First-principles data

With optB88-vdW, we obtain for a neutral strontium-site vacancy (V_Sr) in SrMg₄Ga₂ (#65) (42 atoms per supercell) a density of states within about 0.4 eV of the Fermi energy of 0.456 states/eV per atom. Calculations on FePt2Au (P4/mmm) with PBEsol yield a second-order elastic constant C12 of 142.3 GPa, a second-order elastic constant C13 of 189.3 GPa, a second-order elastic constant C33 of 279.7 GPa, a second-order elastic constant C44 of 72.48 GPa, a highest spin moment of any atom of 2.931 Bohr magnetons and a Voigt-Reuss-Hill Poisson ratio ν_VRH of 0.367. Calculations on cadmium at the gallium position (Cd_Ga) (site 2 of 5) in Ba₂CuGa₇ (#35) (1-in-21 replacement) with r2SCAN+SOC (remark: doubtful: it includes the strain energy of another functional's geometry) yield a substitution energy of 0.41 eV. With r2SCAN, we obtain for Sc₄AgZn₅ (#123) a formation enthalpy of -0.34 eV per atom. Calculations on a neutral palladium-site vacancy (V_Pd) (site 2 of 4) in Cr₂Pd₉Sb (#123) (24 atoms per supercell) with HSE06 yield a density of states within about 0.4 eV of the Fermi energy of 0.463 states/eV per atom, a spin polarization near EF of 23.58 %, a net spin magnetisation per cell of 14.29 Bohr magnetons and a highest spin moment of any atom of 3.676 Bohr magnetons. Calculations on a neutral barium-site vacancy (V_Ba) (site 1 of 3) in Ba₃Mn₂CoO₉ (#160) (30 atoms per supercell) with PBEsol yield a density of states within about 0.4 eV of the Fermi energy of 0.495 states/eV per atom, a spin polarization near EF of -38.90 %, a net spin magnetisation per cell of 3.715 Bohr magnetons and a highest spin moment of any atom of 2.308 Bohr magnetons. With HSEsol, we obtain for AuCu3-type UIr₃ (111) (4.6 Å thin film) a calculated band gap of 0.00 eV. Experiment gives bulk UIr3 (AuCu3 type, Pm-3m) a band gap of 0 eV (a metal, no gap). Calculations on TaV₃Mn₂Os₂ (#107) with MACE-MPA-0 (machine-learned potential) yield a formation enthalpy of -0.29 eV per atom. With PBEsol, we obtain for Ta₃Nb₃W₄Mo₄ (#65) a density of states within about 0.4 eV of the Fermi energy of 0.622 states/eV per atom, a shear modulus (VRH average) of 100.9 GPa, a VRH Young's modulus of 267.1 GPa, a Γ-point frequency of the computational cell's topmost phonon branch of 262.6 1/cm, a Ta₃W₂Mo₂–Nb₃W₂Mo₂ mixing energy (Fmmm endmembers as reference) of -0.814 meV atom⁻¹ and a Voigt-Reuss-Hill Poisson ratio ν_VRH of 0.324. Calculations on EuZnIn (Imm2) with HSE06 yield an average volume per atom of 26.4 Å3/atom. With LDA, we obtain for CaMgPt₂Al₂ (10-10) (#164) (3.8 Å thin film) a density of states within about 0.2 eV of the Fermi energy of 0.537 states/eV per atom. Calculations on MgAs₂O₆ (#162) with SevenNet-l3i5 (machine-learned potential) yield an average volume per atom of 10.5 Å3/atom. Calculations on Ti₅RhCo₄ (110) (#123) (8.3 Å thin film) with BEEF-vdW (remark: doubtful) yield a vacuum work function of 4.27 eV. With HSE06, we obtain for Sr substituting for Rb (site 1 of 2) in Rb2InBiBr6 (R3) (1 in 6) (remark: doubtful: the cells may be in different spin or electronic states, so their differences needn't come from the stated change) a calculated max. energy gap near EF of 1.539 eV and a calculated energy gap between occupied and unoccupied states of 0.405 eV. With MACE-MPA-0 (machine-learned potential), we obtain for a neutral platinum-site vacancy (V_Pt) (8-fold site) in Nb₄Pt₅Sn₅ (#82) (28-atom simulation cell, with respect to the elemental phases) an energy of formation of 3.42 eV. Calculations on Mn₃Sn₂ (#166) with r2SCAN (remark: not the ground state) yield a density of states within about 0.2 eV of the Fermi energy of 0.722 states/eV per atom, a spin polarization near EF of -43.84 % and a highest spin moment of any atom of 3.748 Bohr magnetons. In the lab, Mn3Sn2 (Pnma) shows an ordered moment of 3 μB (powder, for Mn, neutron diffraction at low temperature). With HSE12, we obtain for YAuSi (10-10) (#189) (18.0 Å thin film) a calculated band gap of 0.00 eV. Calculations on Mg2RuIn (Cmcm) with r2SCAN yield an average volume per atom of 19.3 Å3/atom. With PBEsol, we obtain for phosphorus at the sulfur position (P_S) in PbFCl-type LaSF (1-in-8 replacement) a net spin magnetisation per cell of 1 Bohr magnetons and a highest spin moment of any atom of 0.540 Bohr magnetons. With PBEsol, we obtain for CaPt₃Si (#107) a formation enthalpy of -0.93 eV per atom. Calculations on HfPtPd₂ (100) (#139) (5.9 Å thin film) with rev-vdW-DF2 yield a density of states within about 0.2 eV of the Fermi energy of 0.524 states/eV per atom. With LDA, we obtain for H substituting for O (site 3 of 3) in beta-SeO2 (Pmc21) (1 in 16) a net spin magnetisation per cell of 0.999 Bohr magnetons and a highest spin moment of any atom of 0.229 Bohr magnetons. Calculations on the (110) surface of MgPd5Ag4 (P4/mmm) (4.5 Å film) with PBEsol yield a vacuum work function of 4.83 eV. With r2SCAN, we obtain for neutral interstitial silicon (Siᵢ) in Ca₂Pt₃PdSi₄ (#21) (30 atoms per supercell) a density of states within about 0.4 eV of the Fermi energy of 0.346 states/eV per atom. Calculations on CrB-type YGe (110) (#63) (7.9 Å thin film) with r2SCAN+D3(BJ) yield a calculated band gap of 0.00 eV. Experiment gives bulk YGe (Cmcm) a band gap of 0 eV (metallic, no gap). With r2SCAN, we obtain for Al substituting for Si in Ba2SiS4 (Ama2) (1 in 4) a cell length a of 10.14 Å, a cell parameter along the b axis of 10.69 Å, a cell parameter along the c axis of 7.423 Å, a mean dopant–neighbour distance over the 4 closest atoms of 2.264 Å and a change in average atomic volume of 0.392 %. Calculations on CoPt₂Cu (100) (#139) (7.6 Å thin film) with PBEsol yield an E_surf of 2.34 J m⁻². With HSE06, we obtain for a neutral selenium-site vacancy (V_Se) (site 2 of 3) in Tl₂SiSe₃ (#2) (36-atom simulation cell, with respect to the elemental phases) (remark: doubtful: it includes the strain energy of another functional's geometry) an energy of formation of 2.07 eV. With PBEsol, we obtain for the (001) surface of Mn2Pt6Ni (Fmmm) (11.6 Å film) (remark: not the ground state) a vacuum work function of 5.26 eV. Calculations on neutral interstitial lithium (Liᵢ) in Li₃SbNi₂O₆ (#12) (36 atoms per supercell) with r2SCAN+rVV10 yield a net spin magnetisation per cell of 11.02 Bohr magnetons and a highest spin moment of any atom of 1.640 Bohr magnetons. Calculations on Ga substituting for In in Ag3In (C2/m) (1 in 8) with r2SCAN yield a density of states within about 0.4 eV of the Fermi energy of 0.300 states/eV per atom. With PBEsol, we obtain for GdCoC₂ (#9) a density of states within about 0.4 eV of the Fermi energy of 0.349 states/eV per atom, a spin polarization near EF of 4.59 % and a highest spin moment of any atom of 6.900 Bohr magnetons.